Computed values

K2TaNbO6 (space group P4/mmm); PBEsol (remark: doubtful); harmonic mean of the directional hole effective masses: 1.456 m₀
monoclinic ordered Hf₀.₅Zr₀.₅S₂ (space group P2/m); PBE+D3(BJ) (remark: without LO-TO splitting); highest Γ-point phonon frequency: 329 cm-1
rhombohedral ordered HgS₀.₆Se₀.₄ (space group R3m); PBEsol; V/N: 26.9 Å³/atom
tetragonal Sc₂AlN₃ (space group I4/mmm); SevenNet-l3i5 (machine-learned potential); c44: 157.2 GPa; Poisson's ratio from the Hill-averaged bulk and shear moduli: 0.237; speed of sound (longitudinal, polycrystalline): 9.810 km/s; v_t (polycrystal): 5.758 km/s; Θ_D (elastic): 863.5 K
Rb2LiLuCl6 (space group R-3m); WC (remark: without LO-TO splitting); highest Γ-point phonon frequency: 362 cm-1
AuCu3-type YTl₃; MACE-MPA-0 (machine-learned potential); speed of sound (longitudinal, polycrystalline): 2.687 km/s; v_t (polycrystal): 1.424 km/s; Θ_D (elastic): 157.4 K
trigonal ordered Ga₀.₅Al₀.₅As₀.₅Sb₀.₅ (space group P3m1); PET-OMat-S (machine-learned potential); V/N: 26.8 Å³/atom
orthorhombic LiPt₄Au₂Cd (space group Pmmm), biaxially strained by +2.4% in the (001) plane; LDA; density of states N(E) averaged over approximately E_F ± 0.2 eV: 0.517 states/eV per atom; mean biaxial stress (tension positive): 4.149 GPa
hexagonal CeZn₅ (space group P6/mmm); MACE-MPA-0 (machine-learned potential); V/N: 17.7 Å³/atom; vs observed: volume = 18.21 Å³/atom (diffraction)
AgBiOTe (space group P4/nmm); PBE+D4; V/N: 21.1 Å³/atom
Ga2Al4NP5 (space group P3m1); GFN1-xTB (tight binding); bulk modulus B_0: 72 GPa
Ga3AlO6 (space group Cm), +1% uniaxial strain along [010]; PBEsol; cell length a: 12.09 Å; b lattice parameter: 3.036 Å; c lattice constant: 5.776 Å; density: 5.364 g cm⁻³; mean nearest-neighbour (NN) spacing: 1.857 Å; shortest Ga nearest-neighbour distance: 1.834 Å
tetragonal ordered MgHf₀.₅Zr₀.₅O₃ (space group P4/mmm); LDA; calculated minimum direct band gap: 0.998 eV
Li3Mg3Ag2 (space group Amm2), +2% biaxial strain in the (001) plane, other dimensions held; PET-OMat-S (machine-learned potential); energy relative to the unstrained structure: 3.341 meV/atom; mean biaxial stress (tension positive): 1.431 GPa
monoclinic YTaCl₈ (space group P2); PBE+D3(BJ) (remark: doubtful); CBM effective mass: 2.54 m₀
monoclinic HfZrTiSiO₈ (space group P2), biaxially strained by -2% in the (100) plane; LDA; V/N: 11.4 Å³/atom